Calculated properties

Within r²SCAN, the Mo-W-Ru-Co compound Mo2WRu4Co [C2/m] is found to have a unit-cell parameter a of 7.554 Å, a b-axis lattice constant of 7.715 Å, a c of 5.374 Å, a density of 12.46 g/cm^3, an average nearest-neighbor distance of 2.687 Å and a conventional-cell β of 134.4 deg.
the Ti-Nb-Co-Ni compound Ti2NbCo6Ni3 [R3m] (-0.5% biaxial strain in the (11-20) plane) was studied in r²SCAN, where its unit-cell parameter a equals 5.061 Å, its c equals 18.35 Å, its density equals 8.755 g/cm^3, its average nearest-neighbor distance equals 2.436 Å, its minimum distance from Ti to its nearest neighbors equals 2.469 Å and its longest Ti–X distance (X = first-shell neighbor) equals 2.595 Å.
Measurements on C7H5NO5 (P-1) find a = 5.125, b = 8.776, c = 9.267 Å (single crystal, 120 K, single-crystal diffraction, on the paper's own axes). C7H5NO5 [P-1] (-0.75% biaxial strain in the (001) plane) was studied in HSE06+D3, where its unit-cell parameter a equals 5.039 Å, its b-axis lattice constant equals 8.747 Å, its c equals 9.333 Å, its density equals 1.718 g/cm^3, its average nearest-neighbor distance equals 1.151 Å and its minimum distance from H to its nearest neighbors equals 0.986 Å.
Within PBEsol, the Hf-Mn compound Hf4Mn [Ibam] is found to have a unit-cell parameter a of 5.781 Å, a b-axis lattice constant of 12.64 Å, a c of 5.338 Å, a density of 13.10 g/cm^3, an average nearest-neighbor distance of 2.635 Å and a minimum distance from Hf to its nearest neighbors of 2.559 Å.
Mg2Zn3S3Te2 [R3m] was studied in HSE06, where its unit-cell parameter a equals 4.127 Å, its c equals 50.13 Å, its density equals 4.016 g/cm^3 and its average nearest-neighbor distance equals 2.446 Å.
Within r²SCAN, the Ti-Al-Mo compound TiAlMo5 [Fmm2] is found to have a unit-cell parameter a of 3.179 Å, a b-axis lattice constant of 4.467 Å, a c of 30.73 Å, a density of 8.443 g/cm^3, an average nearest-neighbor distance of 2.698 Å and a minimum distance from Mo to its nearest neighbors of 2.666 Å.
Within r²SCAN, SnGe11Si2 [R3m] is found to have a unit-cell parameter a of 4.031 Å, a c of 69.19 Å, a density of 4.983 g/cm^3, an average nearest-neighbor distance of 2.448 Å, a minimum distance from Ge to its nearest neighbors of 2.401 Å and a longest Ge–X distance (X = first-shell neighbor) of 2.640 Å.
the Cu-Au-Sn compound CuAuSn8 [C222] (-0.8% biaxial strain in the (010) plane) was studied in r²SCAN, where its unit-cell parameter a equals 6.357 Å, its b-axis lattice constant equals 12.09 Å, its c equals 6.383 Å, its density equals 8.193 g/cm^3, its average nearest-neighbor distance equals 2.791 Å and its minimum distance from Au to its nearest neighbors equals 2.882 Å.
Within PBEsol, the cesium potassium sodium phosphide CsKNaP [P-3m1] is found to have a unit-cell parameter a of 5.186 Å, a c of 11.63 Å, a density of 2.771 g/cm^3 and an average nearest-neighbor distance of 3.242 Å.
the Nb-Al-Mo compound Nb3Al2Mo4 [P-3m1] (-3% uniaxial strain along [1-100]) was studied in r²SCAN, where its unit-cell parameter a equals 4.449 Å, its c equals 8.327 Å, its density equals 8.154 g/cm^3, its average nearest-neighbor distance equals 2.643 Å, its minimum distance from Nb to its nearest neighbors equals 2.621 Å and its longest Nb–X distance (X = first-shell neighbor) equals 3.241 Å.
the radium strontium palladium oxide RaSr2PdO5 [Immm] (-0.8% uniaxial strain along [010]) was studied in r²SCAN, where its unit-cell parameter a equals 3.993 Å, its b-axis lattice constant equals 5.984 Å, its c equals 11.75 Å, its density equals 6.953 g/cm^3, its average nearest-neighbor distance equals 2.237 Å and its minimum distance from Ra to its nearest neighbors equals 2.974 Å.
Ti6CrSb2 [Amm2] (at 6 GPa) was studied in PBEsol, where its unit-cell parameter a equals 3.311 Å, its b-axis lattice constant equals 12.44 Å, its c equals 7.173 Å, its density equals 6.549 g/cm^3, its average nearest-neighbor distance equals 2.605 Å and its minimum distance from Cr to its nearest neighbors equals 2.399 Å.
Within r²SCAN, the Pt-Ni-Al compound PtNi4Al5 [P4/m] (-3% biaxial strain in the (001) plane) is found to have a unit-cell parameter a of 6.307 Å, a c of 3.062 Å, a density of 7.699 g/cm^3, an average nearest-neighbor distance of 2.488 Å, a minimum distance from Al to its nearest neighbors of 2.473 Å and a longest Al–X distance (X = first-shell neighbor) of 3.062 Å.
In experiments on Al2TiO5 (Cmcm) at ambient pressure, the density is 3.77 g/cm³ (theoretical density). the aluminum titanium oxide Al2TiO5 [Pnnm] (at 5 GPa) was studied in r²SCAN, where its unit-cell parameter a equals 7.731 Å, its b-axis lattice constant equals 8.114 Å, its c equals 5.779 Å, its density equals 3.331 g/cm^3, its average nearest-neighbor distance equals 1.813 Å and its minimum distance from Ti to its nearest neighbors equals 1.773 Å.
Within r²SCAN, Ti4MoGeSi2 [Imm2] (-2.4% biaxial strain in the (001) plane) is found to have a unit-cell parameter a of 3.592 Å, a b-axis lattice constant of 4.158 Å, a c of 15.78 Å, a density of 5.867 g/cm^3, an average nearest-neighbor distance of 2.662 Å and a minimum distance from Si to its nearest neighbors of 2.659 Å.
Measurements on TaAs2 (C2/m) find a = 9.35, b = 3.388, c = 7.76 Å (on the paper's own axes). Measurements on unstrained TaAs2 (NbAs2 type, C2/m) find a density of 10.34 g/cm³ (X-ray density, X-ray diffraction). Within r²SCAN, the tantalum arsenide TaAs2 [C2/m] (+1.5% uniaxial strain along [010]) is found to have a unit-cell parameter a of 9.354 Å, a b-axis lattice constant of 3.473 Å, a c of 7.786 Å, a density of 10.03 g/cm^3, an average nearest-neighbor distance of 2.607 Å and a minimum distance from Ta to its nearest neighbors of 2.672 Å.